When half-Heusler lithium zinc nitride is calculated with r2SCAN+D3, the formation enthalpy is -0.45 eV/atom. As measured, LiZnN (F-43m) has a formation enthalpy of -137 kJ/mol, or -0.475 eV/atom (powder, high-temperature oxide melt drop solution calorimetry).